According to DFT (r2SCAN), KLaHfTiO6 (F-43m) (at 4 GPa) (remark: doubtful) has a hole effective mass (harmonic mean over directions) of 1.293 m_e. At the DFT (PBEsol) level, a freestanding sheet of GaIn2Se3 shows a unit cell dimension a of 3.909 angstrom, a b-axis lattice constant of 20.36 angstrom, an average nearest-neighbour interatomic distance of 2.551 angstrom, a thickness t measured between outermost atomic centres of 5.519 angstrom, a smallest first-neighbour distance of gallium of 2.457 angstrom and a longest Ga bond length in the first coordination shell of 2.492 angstrom. At the DFT (PBEsol) level, ZnMg2O3 (No. 164) shows a static k value of 14. According to PBEsol+D3, a freestanding sheet of Sn4S5Se3 has a calculated VBM–CBM gap of 0.9 eV. According to HSEsol, ZrHf2SiO8 (No. 25) has a calculated VBM–CBM gap of 3.2 eV. According to HSE06@PBE, a freestanding sheet of BiSbTe3 (uniaxial strain of -1.5% in the sheet plane, transverse to the shortest primitive vector) has a calculated VBM–CBM gap of 1.2 eV. At the PET-MAD-S 1.6+D3(BJ) (machine-learned potential) level, cubic perovskite CdCsF3 (+1% uniaxial strain parallel to [110]) (remark: without LO-TO splitting) shows a highest Γ-point phonon frequency of 394 1/cm. At the DFT (LDA) level, rhombohedral perovskite AlLaO3 (biaxial ε_∥ = +1%, (0001) plane) shows an atomic volume of 11 Å3/atom. Experimentally, unstrained AlLaO3 (R-3c) has a volume of 10.85 Å³/atom (diffraction). According to SevenNet-l3i5 (machine-learned potential), ZnPbSb4O12 (No. 162) has an elastic stiffness constant C44 of 31.36 GPa. At the DFT (PBEsol) level, MgZnO2 (P3m1) (P3m1 order with 50% unlike pairs) shows a ΔE relative to the P3m1 ordered structure (17% unlike pairs) of -5.354 meV atom⁻¹. At the DFT (PBEsol) level, T-phase NbAgO3 (biaxial ε_∥ = -2%, (001) plane) shows a unit cell dimension a of 5.385 angstrom, a c-axis length of 3.989 angstrom, a crystal density of 7.142 g/cm³, an average nearest-neighbour interatomic distance of 2.068 angstrom, a smallest first-neighbour distance of oxygen of 1.966 angstrom and a longest O bond length in the first coordination shell of 1.995 angstrom. In experiments on unstrained NbAgO3 (perovskite type), the density is 6.782 g/cm³ (X-ray cell volume). In experiments on unstrained NbAgO3 (tetragonal P4/mbm), a = 5.582, c = 3.959 Å (733 K). According to DFT (r2SCAN), Na5F3Cl2 (No. 166) (external pressure of 3 GPa) has a calculated lowest direct band-gap energy E_dir of 5.007 eV. At the LDA+U level, rhombohedral BiFeO3 (R3c) (at 20 GPa) shows a net magnetic moment μ of 0.0 Bohr magnetons per atom. In the lab, BiFeO3 (perovskite) shows a saturation moment per atom of 0.01 μB (in a saturating field, 5 K, weak ferromagnetism of canted antiferromagnet, epitaxial film, SQUID magnetometry). At the DFT (PBEsol) level, a freestanding sheet of PtSnS4 (uniaxial Δa/a_0 = +3% at fixed transverse dimensions, with a the shortest lattice vector) shows an ionization energy of 6.2 eV. According to DFT (r2SCAN), rutile VO2 (No. 136) (biaxial ε_∥ = -0.5%, (001) plane) (remark: doubtful) has an electronic density of states near the Fermi level (within about 0.2 eV) of 0.890 states/eV per atom, an energy difference ΔE with respect to the unstrained lattice of 0.742 meV atom⁻¹ and an average in-plane stress (tensile positive) of -2.156 GPa. According to PET-MAD-S 1.6+D3(BJ) (machine-learned potential), Cd4SeTe3 (No. 160) has an atomic volume of 33 Å3/atom. According to DFT (PBEsol), InCsS2 (No. 140) (remark: without LO-TO splitting) has a highest Γ-point phonon frequency of 325 1/cm. At the DFT (PBE) level, AlYN2 (No. 156) shows a calculated lowest direct band-gap energy E_dir of 2.532 eV. At the HSE06@PBE level, rutile SnO2 (No. 136) (biaxial ε_∥ = +3%, (001) plane) shows a calculated VBM–CBM gap of 2.5 eV. In experiments on unstrained SnO2 (rutile, P42/mnm), the band gap is 3.7 eV. According to DFT (LDA), CuNi3Co4 (No. 47) (+1.5% uniaxial strain parallel to [010]) has a longest Co bond length in the first coordination shell of 2.479 angstrom and an average transverse strain of -0.498 %. According to SCAN, Zr3NbSi4 (No. 47) (fixed NbTi3Si4 cell) has an electronic density of states near the Fermi level (within about 0.2 eV) of 0.438 states/eV per atom. According to rVV10, rock-salt VC (Fm-3m) has an incompressibility of 295 GPa. According to HSE06@PBE, Be2HgCdS4 (No. 156) (-1.5% uniaxial strain parallel to [0001]) has a calculated lowest direct band-gap energy E_dir of 2.060 eV. At the SevenNet-0 (machine-learned potential) level, KNaGa2O4 (P-1) shows an incompressibility of 113 GPa.